Calculated properties

- ordered Ga0.25Al0.75N [No. 8]: HSE06@PBE computed electronic band gap 4.85 eV [measured: Ga0.25Al0.75N (alloy, wurtzite, P63mc): band gap 5.25 eV (film, 300 K, deep-UV photoluminescence)]
- ordered Ge1.5Si1.5N4 [No. 5], +1.6% uniaxial strain along [001]: DFT (PBE) computed minimum direct band gap 3.070 eV
- ordered InSe0.5S0.5, two-dimensional (2D) nanosheet: DFT (PBEsol) formation energy from the elements -0.49 eV/atom
- CdZnNCl [No. 156]: PET-OMat-S+D3(BJ) (machine-learned potential) cell volume per atom 20.0 Å³ per atom
- ordered SnZr0.5Ti0.5O3 [No. 123]: SevenNet-l3i5 (machine-learned potential) softest optical mode frequency at q = 0 (negative if unstable) -255.7 1/cm
- SnGe3Te4 [Pm]: rev-vdW-DF2 density 6.047 g cm⁻³, average nearest-neighbour interatomic distance 2.814 Å, lattice parameter a 4.576 Å, unit-cell edge length b 4.267 Å, c-axis lattice parameter 11.91 Å, β angle of the conventional unit cell 91.10 °
- Ni2GaAs [No. 26], +1.5% shear strain between [010] and [001]: PET-OMat-S (machine-learned potential) energy relative to the unstrained structure 0.842 meV/atom, shear stress 1.325 GPa
- ordered ScGa0.5Al0.5O3 [No. 146]: MACE-MPA-0+D3(BJ) (machine-learned potential) formation energy from the elements -3.18 eV/atom